{"formula": "FrRbKH3", "sg": "C2/m", "xc": "MGGAC", "remark": "doubtful", "CBM effective mass [m₀]": 0.53}
{"formula": "SnCu₂SiO₆", "sg": "Pmm2, #25", "xc": "HSE06 hybrid DFT", "remark": "not the ground state", "largest single-site spin moment (m_max) [μB]": 0.773}
{"formula": "Ga₂AlAsBi₂", "sg": "P3m1, #156", "case": "using the Ga₂AlAsSb₂ cell parameters", "xc": "r2SCAN meta-GGA", "density of states N(E) averaged over approximately EF ± 0.2 eV [states/eV per atom]": 0.054}
{"formula": "wurtzite CdS", "case": "+3% [0001] uniaxial strain", "expt.": "unstrained CdS (P63mc): volume 25.12 Å³/atom (diffraction)", "xc": "optB88-vdW", "V/N [Å^3/atom]": 26.1}
{"formula": "Al₅CoY", "sg": "P4/mmm, #123", "case": "+1% [100] uniaxial strain", "xc": "MACE-MPA-0 (machine-learned potential)", "wavenumber of the lowest-lying optical phonon at the Brillouin zone centre (negative if imaginary) [cm⁻¹]": 145.1}
{"formula": "ZnCdBe₂Se₄", "sg": "P3m1, #156", "xc": "MACE-MPA-0 (machine-learned potential)", "Voigt–Reuss–Hill shear modulus [GPa]": 25.16, "Young's modulus (Voigt–Reuss–Hill average) [GPa]": 66.59, "C11 [GPa]": 94.75, "C12 [GPa]": 45.36, "C13 [GPa]": 37.96, "C33 [GPa]": 138.1}
{"formula": "CdSiBi₂", "sg": "I4̄2d, #122", "xc": "r2SCAN meta-GGA", "remark": "without LO-TO splitting", "highest-frequency Γ mode without LO–TO splitting [cm⁻¹]": 298}
{"formula": "MgCu₂GeSe₄", "sg": "I4̄, #82", "xc": "HSE06 hybrid DFT", "calculated band gap [eV]": 1.39}
{"formula": "Ca2PtSe", "sg": "P4/mmm", "xc": "PBEsol+SOC", "calculated band gap [eV]": 0.65}
{"formula": "Cu₃Te₂", "sg": "P4mm, #99", "case": "using the Ag₃Te₂ cell parameters", "xc": "r2SCAN meta-GGA", "remark": "doubtful: a control may not isolate what it is meant to, or may not be quite as described", "density of states N(E) averaged over approximately EF ± 0.2 eV [states/eV per atom]": 0.507, "Drude ħω_p (rms average over x, y and z) [eV]": 2.832, "basal-plane Drude plasma energy ħω_p [eV]": 3.361, "bare c-axis plasma frequency ωp,c [eV]": 1.210, "ρ0λ averaged over transport directions [10⁻¹⁶ Ω m²]": 25.63, "ab-plane ρ × λ [10⁻¹⁶ Ω m²]": 18.67}
{"formula": "K2BiO3F", "sg": "I4mm", "xc": "SevenNet-0 (machine-learned potential)", "Voigt–Reuss–Hill shear modulus [GPa]": 24.76, "Young's modulus (Voigt–Reuss–Hill average) [GPa]": 62.66, "C11 [GPa]": 107.3, "C12 [GPa]": 22.24, "C13 [GPa]": 23.97, "C33 [GPa]": 59.75}
{"formula": "GaLiSSe", "sg": "I2₁2₁2₁, #24", "case": "under biaxial strain of -3% in the (010) plane, other dimensions fixed", "xc": "M11-L", "calculated smallest valence-to-conduction band gap at the same k-point [eV]": 3.034}
{"formula": "SrZnPtO4", "sg": "P2/m", "xc": "r2SCAN meta-GGA", "relative permittivity εr (electronic contribution, averaged over directions)": 4.444, "long-wavelength index of refraction (isotropic average)": 2.108}
{"formula": "Hf2ZrVN2", "sg": "Pm", "xc": "SevenNet-l3i5 (machine-learned potential)", "bulk modulus B [GPa]": 195}
{"formula": "AlIn₂Sc₃N₆", "sg": "P3̄m1, #164", "xc": "DFT (PBEsol)", "long-wavelength index of refraction (isotropic average)": 2.949}
{"formula": "RuCo2Ga3", "sg": "P4/mmm", "xc": "PET-OMat-S (machine-learned potential)", "enthalpy of formation [eV per atom]": -0.26}
{"formula": "AlAsSiSe", "sg": "P3m1, #156", "xc": "DFT-LDA", "bulk modulus B [GPa]": 33}
{"formula": "Ba2ZrMnO6", "sg": "Fm-3m", "xc": "WC", "remark": "not the ground state", "net spin moment [Bohr magnetons per atom]": 0.30}
{"formula": "AlIrO₄", "sg": "Cmmm, #65", "xc": "SevenNet-l3i5 (machine-learned potential)", "Voigt–Reuss–Hill shear modulus [GPa]": 95.38, "Young's modulus (Voigt–Reuss–Hill average) [GPa]": 249.8, "ν_VRH": 0.310, "polycrystalline longitudinal sound velocity [km s⁻¹]": 6.700, "transverse sound velocity vt of the polycrystalline aggregate [km s⁻¹]": 3.518, "Debye temperature from elastic constants [K]": 540.7}
{"formula": "GaAuY", "sg": "P6₃/mmc, #194", "xc": "HSE06 hybrid DFT", "density of states N(E) averaged over approximately EF ± 0.2 eV [states/eV per atom]": 0.397, "Voigt–Reuss–Hill shear modulus [GPa]": 53.90, "Young's modulus (Voigt–Reuss–Hill average) [GPa]": 135.3, "ν_VRH": 0.255, "polycrystalline longitudinal sound velocity [km s⁻¹]": 4.171, "transverse sound velocity vt of the polycrystalline aggregate [km s⁻¹]": 2.393}
{"formula": "magnesite (MgCO3)", "sg": "R-3c", "case": "at 5 GPa", "expt.": "MgCO3 (magnesite, R-3c) at ambient pressure: bulk modulus 102.8 GPa (298 K)", "xc": "DFT (PBEsol)", "bulk modulus B [GPa]": 137}
{"formula": "AuLaOSe", "sg": "P4/nmm, #129", "xc": "MS1", "V/N [Å^3/atom]": 19.6}
{"formula": "Zr₂Ta", "sg": "P6/mmm, #191", "xc": "SOGGA", "density of states N(E) averaged over approximately EF ± 0.2 eV [states/eV per atom]": 1.234, "mean Fermi velocity ⟨vF⟩ [10⁵ m/s]": 3.321, "Voigt–Reuss–Hill shear modulus [GPa]": 40.39, "Young's modulus (Voigt–Reuss–Hill average) [GPa]": 110.0, "C11 [GPa]": 194.2, "C12 [GPa]": 125.5}
{"formula": "Ru4PtAl5", "sg": "P4/mmm", "xc": "PET-OMat-S (machine-learned potential)", "wavenumber of the lowest-lying optical phonon at the Brillouin zone centre (negative if imaginary) [cm⁻¹]": 65.96}